Calculated properties

1. gallium mononitride (GaN), (10-10)-oriented surface, thickness t = 5.6 Å: r2SCAN meta-GGA electron affinity 3.8 eV; vs experiment: electron affinity 4.06 eV ((10-10) face, scanning tunnelling spectroscopy in vacuum)
2. alpha-germanium(II) sulfide, 2D sheet, N = 2 layers: DFT-LDA electron affinity 3.7 eV; vs experiment: GeS (Pnma): electron affinity 4.11 eV (photoemission ionisation energy minus band gap)
3. orthorhombic AsGa3P2(110) slab (Cmc21), thickness t = 11.4 Å: DFT (PBEsol) electron affinity 4.0 eV
4. monoclinic GaInO3(100) slab, thickness t = 19.4 Å: revPBE+D3(BJ) electron affinity 5.0 eV
5. rhombohedral O6TeW(10-10) slab (R-3), thickness t = 4.4 Å: HSEsol electron affinity 7.5 eV
6. trigonal CdS2Se2Zn3(11-20) slab (P3m1), thickness t = 6.0 Å: revPBE electron affinity 3.7 eV
7. monoclinic PtS2Se2Sn (P2/m), 2D sheet, 1 layer thick: PBE0@PBE electron affinity 4.3 eV
8. monoclinic S4SnZr (P2/m), 2D sheet, 1 layer thick: PBE+D3(BJ) electron affinity 6.3 eV